Simulation summary

Formula  Symmetry  System  Method  Mean atomic volume [Å3/atom]  lab value
O12 Ra1 Sr3 Zr4  P4/mmm  -  r2SCANh  14.4  -
Tl2CdSiTe4  I-42m  -  r2SCAN+rVV10  31.5  -
As2 La1 Rh5  Immm  -  r2SCAN meta-GGA  16.8  -
Cs2 Ge1 Li2 O4  P-1  -  r2SCAN meta-GGA  16.7  volume = 16.72 Å³/atom (diffraction)
clausthalite (PbSe)  -  -  r2SCAN meta-GGA  29.5  volume = 28.67 Å³/atom (298 K, diffraction)
Hg1 Mg2 Se5 Zn2  I-4m2  -  r2SCAN meta-GGA  25.4  -
Ba4 Ga1 Sn3  Pmm2  -  r2SCAN meta-GGA  39.0  -
Al3 Ca2 Ge1  Cm  -  r2SCAN meta-GGA  22.0  -
Bi2 Co1 Mn1 O6  C2/c  -  r2SCAN+U  11.9  -
chalcopyrite CuBSe2  -  -  r2SCAN meta-GGA  16.9  -
brannerite-type MgV2O6  -  -  r2SCAN meta-GGA  11.2  volume = 11.28 Å³/atom (diffraction)
O5 Y2 Zr1  Pnma  -  HSEsol  11.4  -
B1 Se1 Ta1  R-3m  -  r2SCAN+rVV10  15.0  -
Al2 Mo1 O6  P42/mnm  -  r2SCAN meta-GGA  9.6  -
Cu4 Li1 Th1  F-43m  -  r2SCAN meta-GGA  15.6  -
Ga2 O5 Ti1  P21/c  non-spin-polarized  r2SCAN meta-GGA  10.8  -